Simulation summary

We ran r2SCAN meta-GGA on SbAsSe3 (P21/c) and found that its volume is 29.8 Å³/atom.
When La3Pt4In7 (C2/m) is calculated with r2SCAN meta-GGA, the volume is 23.2 Å³/atom.
When Y16Rh15As (Fm-3m) is calculated with r2SCAN meta-GGA, the volume is 20.1 Å³/atom.
When YMgNi2Sn2 (P-3m1) is calculated with DFT (PBEsol), the volume is 18.6 Å³/atom.
As measured, MgTe (P63mc) has a volume of 32.42 Å³/atom (diffraction). We ran r²SCAN+rVV10 on wurtzite magnesium telluride and found that its volume is 33.5 Å³/atom.
We ran r2SCAN meta-GGA on La3AlSe6 (Cmc21) and found that its volume is 29.6 Å³/atom.
In experiments on MoGe2 (Pnma), the volume is 15.65 Å³/atom (diffraction). When MoGe2 (molybdenum digermanide) (Pnma) is calculated with DFT (PBEsol), the volume is 15.5 Å³/atom.
As measured, Hg2Ni2OF6 (Fd-3m) has a volume of 12.51 Å³/atom (diffraction). When pyrochlore Hg2Ni2OF6 is calculated with r²SCAN+rVV10, the volume is 12.4 Å³/atom.
We ran r2SCAN meta-GGA on HT-TiPtGe (no spin) and found that its volume is 15.6 Å³/atom.
When ThPdSi (P63mc) is calculated with DFT (PBEsol), the volume is 20.6 Å³/atom.
When Ca6Zn2O (P21/c) is calculated with r2SCAN meta-GGA, the volume is 27.4 Å³/atom.
We ran r²SCAN+rVV10 on BiSbSeBr (R-3m) and found that its volume is 32.5 Å³/atom.
We ran r2SCAN meta-GGA on Ba24CuMo7O48 (P1) and found that its volume is 16.1 Å³/atom.
We ran r²SCAN+rVV10 on LaNiSn (Pnma) and found that its volume is 22.0 Å³/atom.
When NaCa3VN4 (P-1) is calculated with r2SCAN meta-GGA, the volume is 14.8 Å³/atom.
We ran r²SCAN+rVV10 on SrAl2Te2Se2 (Cccm) and found that its volume is 30.1 Å³/atom.
We ran r2SCAN meta-GGA on Y2CoGe6 (Fm-3m) and found that its volume is 18.6 Å³/atom.
When LaSc5Rh4 (P4/mmm) is calculated with r²SCAN+rVV10, the volume is 19.0 Å³/atom.
We ran r²SCAN+rVV10 on Tl2MgSiSe4 (I-42m) and found that its volume is 26.2 Å³/atom.
When Hf5Sn3B (P63/mcm) is calculated with r2SCAN meta-GGA, the volume is 19.7 Å³/atom.
We ran r2SCAN meta-GGA on CuScSe2 (P3m1) and found that its volume is 20.9 Å³/atom.
When Ca3V5O12 (R-3c) is calculated with r²SCAN+U, the volume is 12.0 Å³/atom.
When Ti12Ga4BC8 (P-6m2) (no spin) is calculated with r2SCAN meta-GGA, the volume is 12.1 Å³/atom.
As measured, BaSrTa2O7 (Immm) has a volume of 14.35 Å³/atom (diffraction). We ran r2SCAN meta-GGA on BaSrTa2O7 (Immm) and found that its volume is 14.4 Å³/atom.